Computed values

With rVV10, we obtain for Fe3Pt4Ni (space group I4/mmm) a volume of 14.2 Å³/atom.

With DFT (r2SCAN), we obtain for hexagonal YTaN2 (space group No. 194) a volume of 12.1 Å³/atom.

Calculations on monoclinic InSeH (space group No. 6) with PET-OMAD-S+D3(BJ) (machine-learned potential) (remark: doubtful: it relaxed to a cell whose proportions differ from the given one's by over 8%) yield a volume of 21.7 Å³/atom.

With DFT-PBEsol, we obtain for orthorhombic HfZrCuAgSn4 (space group No. 25) (periodic 1/1 multilayer) a volume of 20.1 Å³/atom.

With SevenNet-0+D3(BJ) (machine-learned potential), we obtain for tetragonal Li2Nb2FeRuPb2 (space group No. 115) (periodic 2/2 multilayer) a volume of 15.4 Å³/atom.

With MACE-MPA-0 (machine-learned potential), we obtain for tetragonal FeCo2Ni2 (space group No. 85) (periodic 2/2 multilayer) a volume of 11.2 Å³/atom.

Calculations on SrCaMo2O8 (space group P-1) (2 + 2 superlattice) with PET-OMAD-S+D3(BJ) (machine-learned potential) yield a volume of 13.2 Å³/atom.

Calculations on trigonal ZrNbC (space group No. 156) (periodic 1/1 multilayer) with SCAN+rVV10 yield a volume of 15.3 Å³/atom.

With hybrid DFT (HSE06), we obtain for Sr2Sb2O4BrCl (space group P-1) (2 + 2 superlattice) a volume of 22.2 Å³/atom.

With DFT-PBEsol, we obtain for Nb2NiRu (space group Pmma) (4 + 4 superlattice) a volume of 14.6 Å³/atom.

With SevenNet-0 (machine-learned potential), we obtain for tetragonal SrPd2GaSi (space group No. 129) a volume of 19.5 Å³/atom.

With DFT-PBEsol, we obtain for MgCdSe2 (space group P4/mmm) a volume of 21.5 Å³/atom.

Calculations on CuAu-type copper indium sulfide with PBEsol+D3(BJ) yield a volume of 20.2 Å³/atom. Measurements on CuInS2 (I-42d) find a volume of 21.04 Å³/atom (diffraction).

With SevenNet-0 (machine-learned potential), we obtain for monoclinic Li2SiS3 (space group No. 9) a volume of 20.1 Å³/atom.

With DFT (r2SCAN), we obtain for hexagonal titanium monotelluride (space group No. 187) a volume of 21.3 Å³/atom. Measurements on TiTe (P63/mmc) find a volume of 20.34 Å³/atom (diffraction).

Calculations on tetragonal Ba2SnPbO6 (space group No. 123) (periodic 1/1 multilayer) with r2SCAN+rVV10 yield a volume of 14.8 Å³/atom.

With BEEF-vdW, we obtain for rhombohedral ZnCdTi2O6 (space group No. 146) (periodic 2/2 multilayer) a volume of 11.4 Å³/atom.

With PET-MAD-S 1.6 (machine-learned potential), we obtain for tetragonal RbAuC2 (space group No. 123) a volume of 26.1 Å³/atom.

Calculations on Pb3SnO (space group Pm-3m) with HISS yield a volume of 25.3 Å³/atom.

Calculations on CsRbKCu3AsP (space group R3m) (2 + 2 superlattice) with DFT-PBEsol yield a volume of 26.3 Å³/atom.

With DFT (r2SCAN), we obtain for ZrTiTe2 (space group P-6m2) (3 + 3 superlattice) a volume of 22.8 Å³/atom.

Calculations on tetragonal Re2AlGaSi2 (space group No. 99) (periodic 1/1 multilayer) with BLYP yield a volume of 14.5 Å³/atom.

Calculations on orthorhombic MoWCo8Pt2 (space group No. 31) (periodic 2/2 multilayer) with PET-OMat-S (machine-learned potential) yield a volume of 12.1 Å³/atom.

Calculations on orthorhombic Sc6SiGeS4 (space group No. 47) (periodic 1/1 multilayer) with SevenNet-0 (machine-learned potential) yield a volume of 18.9 Å³/atom.

With r2SCAN+D3(BJ), we obtain for rhombohedral niobium disulfide (space group No. 160) a volume of 19.2 Å³/atom.

Calculations on hexagonal InSn (space group No. 187) (periodic 1/1 multilayer) with TPSS yield a volume of 26.6 Å³/atom.

With DFT-PBEsol, we obtain for CrMnAs2 (space group Pmn21) a volume of 13.8 Å³/atom.

Calculations on hexagonal La2NiCuAs2 (space group No. 187) with DFT-PBEsol yield a volume of 20.4 Å³/atom.

Calculations on tetragonal FePd2Cu (space group No. 123) with MACE-MPA-0 (machine-learned potential) yield a volume of 13.9 Å³/atom.

With DFT (r2SCAN), we obtain for ZrMnCoSn (space group F-43m) (remark: doubtful: the cells may be in different spin or electronic states, so their differences needn't come from the stated change) a volume of 15.1 Å³/atom.

Calculations on Rh10SnPb (space group Cmmm) (2 + 2 superlattice) with DFT-PBEsol yield a volume of 14.6 Å³/atom.

Calculations on zincblende mercury selenide with DFT-PBEsol yield a volume of 29.0 Å³/atom. Measurements on it find a volume of 28.07 Å³/atom (diffraction).